First-principles data

Q: What does r²SCAN give for Cu4Ge2SeSTe4 (space group Cm)?
A: The unit-cell parameter a is 7.035 Å, the b lattice parameter is 12.33 Å, the c is 7.035 Å, the ρ_calc is 5.792 g/cm³, the mean nearest-neighbour distance is 2.415 Å and the ∠(a, c) of the conventional cell is 106.4 deg.

Q: What does PBEsol give for Mn2B2Al MAB phase?
A: The net magnetization is 0.14 μB per atom.

Task: estimate the optB86b-vdW result for Ta2CrOs (space group P4/mmm).
Answer: density of states within about 0.2 eV of the Fermi energy 0.368 states/eV per atom and average Fermi velocity 3.889 10⁵ m/s

Q: What does LDA give for V2MoSn (space group Ama2) (+1.5% biaxial strain parallel to (010)) (remark: doubtful: the average over energy may be far from the value at the Fermi level itself, and can even change the other way)?
A: The density of states within about 0.2 eV of the Fermi energy is 0.696 states/eV per atom.

Task: estimate the PBE0 result for Bi2Se2Te (space group R3m) (+1% biaxial strain parallel to (0001)).
Answer: calculated lowest direct band-gap energy E_dir 1.243 eV
Measurements on unstrained Bi2Se2Te (alloy, R-3m) find a band gap of 0.25 eV (ARPES at 10-80 K).

Task: estimate the HSE06 result for IrRhNi4Al6 (space group I4mm).
Answer: ΔH_f -0.87 eV/atom

Task: estimate the r²SCAN result for SnPtO4 (space group Cmmm) (-1.5% biaxial strain parallel to (100)).
Answer: longest Pt bond length in the first coordination shell 1.993 Å and relative change in the (100) interplanar spacing 0.532 %

Q: What does PBEsol give for Sr2ZnAsPO8 (space group R3m)?
A: The median of the energy distribution of optical transitions is 9.644 eV.

Q: What does r²SCAN+D3(BJ) give for C18H10F2N2O4 (space group P-1) (at 1 GPa) (remark: doubtful: two programs disagree under rVV10)?
A: The shortest center-to-vertex distance in the F coordination polyhedron is 1.341 Å and the longest F bond length in the first coordination shell is 1.341 Å.

Q: What does HSE06 give for Cs3FeO4 (space group I4/mmm) (remark: doubtful: two programs disagree under PBEsol)?
A: The calculated energy gap is 1.06 eV.

Q: What does HSE06 give for CaBi2HfO6 (space group R3)?
A: The calculated lowest direct band-gap energy E_dir is 4.473 eV.

Task: estimate the HSE06+BSE result for CH3Cl (space group P2_1/c).
Answer: binding energy E_bind of the lowest momentum-direct exciton 2.463 eV, lowest optically allowed excitonic transition energy 5.971 eV and RI at 589 nm (incl. excitons) 1.666

Q: What does r²SCAN give for MnFe6Ge6 (space group P6/mmm) (under uniaxial strain of +2% in the [11-20] direction)?
A: The unit-cell parameter a is 5.014 Å, the c is 8.086 Å, the ρ_calc is 7.692 g/cm³, the mean nearest-neighbour distance is 2.521 Å, the shortest center-to-vertex distance in the Mn coordination polyhedron is 2.733 Å and the longest Mn bond length in the first coordination shell is 3.252 Å.

Task: estimate the optB88-vdW result for Rh3Pb2S2 (space group R-3m) (-1.6% biaxial strain parallel to (0001)).
Answer: density of states within about 0.2 eV of the Fermi energy 0.463 states/eV per atom, elastic strain energy 5.121 meV/atom and avg. in-plane stress (+ = tension) -2.938 GPa

Task: estimate the r²SCAN result for Rh4NiPtAl6 (space group C2/m).
Answer: cell volume per atom 13.2 Å³ per atom

Q: What does PBEsol give for Sc2FeAl4Sn2 (space group I4/mmm) (remark: without LO-TO splitting)?
A: The highest optical phonon frequency at Γ is 405 cm^-1.

Q: What does PBEsol give for Zr4Ir2Co (space group R-3m)?
A: The cell volume per atom is 18.7 Å³ per atom.

Task: estimate the r²SCAN result for tantalum digermanide (space group Pnma) (under uniaxial strain of +1.5% in the [100] direction).
Answer: cell volume per atom 17.0 Å³ per atom
Experiment gives unstrained TaGe2 (P6222) a volume of 15.79 Å³/atom (diffraction).

Q: What does HSE06+D3(BJ) give for HfTaSnSe6 (space group Cm)?
A: The density of states within about 0.2 eV of the Fermi energy is 0.160 states/eV per atom.

Q: What does r²SCAN give for FeAlGe (space group Pnma)?
A: The ρ_calc is 6.588 g/cm³, the mean nearest-neighbour distance is 2.503 Å, the unit-cell parameter a is 6.270 Å, the b lattice parameter is 3.180 Å, the c is 7.863 Å and the shortest interatomic distance involving Fe is 2.531 Å.

Task: estimate the LDA result for tetragonal monostrontium ruthenate (space group I4/mcm).
Answer: density of states within about 0.2 eV of the Fermi energy 0.725 states/eV per atom, spin polarization around the Fermi energy -10.86 % and max. atomic spin moment m_s 0.876 μB
When SrRuO3 (Pnma) is measured, the ordered moment is 1.4 μB (for Ru, neutron powder diffraction).

Task: estimate the HSE06 result for MnNi2In3 (space group P4/mmm) (at 3 GPa).
Answer: cell volume per atom 16.2 Å³ per atom

Q: What does HSE12s give for Ta4Nb5 (space group P-3m1)?
A: The cell volume per atom is 17.9 Å³ per atom.

Task: estimate the HSE06 result for Rb4CsH5 (space group R-3m).
Answer: ρ_calc 2.812 g/cm³, mean nearest-neighbour distance 3.036 Å, unit-cell parameter a 4.307 Å, c 52.90 Å and mean distance d_avg of the 6 nearest atoms from the Cs site 3.143 Å